Computed values

## CoP$_2$O$_6$ (#162)
DFT-PBEsol results
remark: not the ground state; without LO-TO splitting
highest zone-center phonon frequency: 844 cm⁻¹

## SrPbHf$_2$O$_6$ (#44)
DFT-PBEsol results
remark: without LO-TO splitting
highest zone-center phonon frequency: 797 cm⁻¹

## GeSi3 (P3m1), at 4 GPa
DFT-PBEsol results
remark: without LO-TO splitting
highest zone-center phonon frequency: 513 cm⁻¹
experiment: Si0.75Ge0.25 (diamond-type random alloy, Fd-3m): highest zone-centre phonon = 502 cm⁻¹ (film, 300 K, Raman scattering)

## NbRu$_3$ (#194)
DFT (r2SCAN) results
remark: without LO-TO splitting
highest zone-center phonon frequency: 221 cm⁻¹

## ordered Ge$_{0.5}$Si$_{0.5}$TiSb (#115)
DFT-PBEsol results
remark: without LO-TO splitting
highest zone-center phonon frequency: 298 cm⁻¹

## Lu2RuNi3 (R-3m)
DFT (r2SCAN) results
remark: without LO-TO splitting
highest zone-center phonon frequency: 286 cm⁻¹

## IrPt4 (I4/m)
PET-OMat-S (machine-learned potential) results
remark: without LO-TO splitting
highest zone-center phonon frequency: 165 cm⁻¹

## TiIrCoAl (#216), 8 GPa
SevenNet-l3i5 (machine-learned potential) results
remark: without LO-TO splitting
highest zone-center phonon frequency: 277 cm⁻¹

## Pt2Co3 (R-3m)
DFT-PBEsol results
remark: without LO-TO splitting
highest zone-center phonon frequency: 294 cm⁻¹

## HgGa4Sb4S (R3m)
DFT (r2SCAN) results
remark: without LO-TO splitting
highest zone-center phonon frequency: 337 cm⁻¹

## Cd3Hg2STe4 (Imm2)
DFT (r2SCAN) results
remark: without LO-TO splitting
highest zone-center phonon frequency: 228 cm⁻¹

## ZrRu$_2$Ge (#123)
GAM results
remark: without LO-TO splitting
highest zone-center phonon frequency: 264 cm⁻¹